Calculated properties

At the PW91 level, Nb2CN (space group Pmmn, no. 59) (+1% uniaxial strain parallel to [001]) shows a computed band-gap energy of 0.00 eV.
In the lab, unstrained Ba2CoMoO6 (Fm-3m) shows a volume of 13.22 Å³/atom (diffraction). At the DFT (PBEsol) level, Ba2CoMoO6 (space group Fm-3m) (-2% biaxial strain in the (001) plane) shows a cell volume per atom of 12.6 Å³/atom.
Measurements on unstrained Si3N4 (P63/m) find a highest zone-centre phonon of 1047 cm⁻¹ (Raman). According to DFT (PBE), willemite-II Si3N4 (biaxial ε_∥ = -0.5%, (111) plane) (remark: without LO-TO splitting) has a maximum zone-center phonon frequency (no LO-TO splitting) of 916 1/cm.
At the DFT (PBE) level, an isolated sheet of BiSb5Te9 (uniaxial strain ε_yy = -1%, y in-plane and ⊥ shortest lattice vector) shows a VBM depth below vacuum of 5.05 eV.
At the PBE+D3 level, LiHP2O6 (space group R32, no. 155) shows a reciprocal of the direction-averaged inverse hole effective mass of 3.065 m_0.
According to DFT-LDA, calcite-type MgCO3 has a reciprocal of the direction-averaged inverse hole effective mass of 3.091 m_0.
According to DFT (PBEsol), R8 Sn has an electronic DOS in a window of about ±0.2 eV centered on the Fermi energy of 0.207 states/eV per atom and a total energy with respect to the diamond structure of 41.97 meV atom⁻¹.
At the r2SCAN meta-GGA level, TiSi3O8 (space group P-4m2, no. 115) (-1% uniaxial strain parallel to [001]) shows a cell volume per atom of 18.6 Å³/atom.
At the SevenNet-l3i5 (machine-learned potential) level, WPbSi2O8 (space group Pmmm, no. 47) (remark: without LO-TO splitting) shows a maximum zone-center phonon frequency (no LO-TO splitting) of 847 1/cm.
According to DFT (PBEsol), Cs5Sr2As3 (space group I4/mmm) (-0.75% biaxial strain in the (100) plane) has a computed lowest direct bandgap of 0.301 eV.
At the r2SCAN meta-GGA level, Ni2Ge (space group P63/mmc, no. 194) (under 10 GPa pressure) shows a cell volume per atom of 11.0 Å³/atom.
According to DFT (PBEsol), LaAlTa2S8 (space group C2, no. 5) (remark: doubtful: it includes the strain energy of another functional's geometry) has a heat of formation of -1.09 eV per atom.
At the DFT (PBEsol) level, ordered Hf0.5Zr0.5N (space group P-6m2, no. 187) shows a heat of formation of -1.87 eV per atom.
At the DFT (PBE) level, ZrTa2WC4 (space group Cmmm, no. 65) shows a cell volume per atom of 11.4 Å³/atom.
According to DFT-LDA, CsBa2PI2 (space group P-6m2, no. 187) has an electron effective mass m* of 0.37 m_0.
At the MACE-MPA-0 (machine-learned potential) level, PtNi5Al2 (space group R-3m, no. 166) shows a cell volume per atom of 12.1 Å³/atom.
According to MACE-MPA-0 (machine-learned potential), SnGeSi2O8 (space group Cmm2, no. 35) (biaxial ε_∥ = -1%, (001) plane) has a cell volume per atom of 9.4 Å³/atom.
At the DFT (PBEsol) level, ordered Mg0.5Zn0.5La3 (space group P4/mmm, no. 123) shows a heat of formation of -0.04 eV per atom.
At the PBE+U level, CaTa2V2O11 (space group R-3m, no. 166) shows a largest single-site spin moment (m_max) of 0.000 μ_B.
At the Stillinger-Weber (force field) level, ordered ZnSe0.5Te0.5 (space group P-4m2, no. 115) (+1% uniaxial strain parallel to [110]) (remark: without LO-TO splitting) shows a maximum zone-center phonon frequency (no LO-TO splitting) of 313 1/cm.
Experiment gives Co (Fm-3m) a saturation moment per atom of 1.7 μB (close-packed cubic). According to DFT-LDA, beta-Co has a net magnetic moment μ of 1.58 Bohr magnetons per atom.
According to DFT (PBE), LaTaO4 (space group Cmmm, no. 65) (lattice fixed to that of YTaO4) has a computed lowest direct bandgap of 3.089 eV.
According to EAM (force field), PtCu5 (space group C2/m, no. 12) has a bulk modulus of 151 GPa.
At the DFT (PBEsol) level, a sheet of FeI2 shows an electronic DOS in a window of about ±0.2 eV centered on the Fermi energy of 1.132 states/eV per atom, a spin polarisation in the vicinity of the Fermi level of -97.49 % and a largest single-site spin moment (m_max) of 3.358 μ_B.
According to rev-vdW-DF2, 1T-TiSSe (space group P3m1) has a heat of formation of -1.32 eV per atom.
According to r2SCAN meta-GGA, RbPb2PBr2 (space group P-6m2) (+2% biaxial strain in the (0001) plane, other dimensions held) has an E_strain of 4.979 meV atom⁻¹ and an average of the two in-plane principal stresses (tension taken as positive) of 1.217 GPa.
According to HSE06@PBE, a sheet of Mg2PbBr6 has a computed band-gap energy of 4.17 eV.
According to DFT (PBEsol), CoNiGeSi (space group Pmm2, no. 25) (biaxial ε_∥ = -1%, (100) plane) (remark: doubtful: the average over energy may be far from the value at the Fermi level itself, and can even change the other way) has an electronic DOS in a window of about ±0.2 eV centered on the Fermi energy of 0.530 states/eV per atom.
According to PBE+U, Gd3ZnGe2 (space group Pnma) has a heat of formation of -0.68 eV per atom.
According to DFT (PBE), Fe2Ni5 (space group C2/m, no. 12) (biaxial ε_∥ = +3%, (001) plane) has an electronic DOS in a window of about ±0.2 eV centered on the Fermi energy of 1.068 states/eV per atom, a spin polarisation in the vicinity of the Fermi level of -69.33 % and a largest single-site spin moment (m_max) of 2.786 μ_B.
At the DFT-LDA level, CdNi3O4 (space group Pm-3m, no. 221) (remark: doubtful) shows a largest single-site spin moment (m_max) of 0.000 μ_B.
At the PET-OMat-S+D3(BJ) (machine-learned potential) level, Sb6Se2Te7 (space group C2/m) shows a heat of formation of -0.15 eV per atom.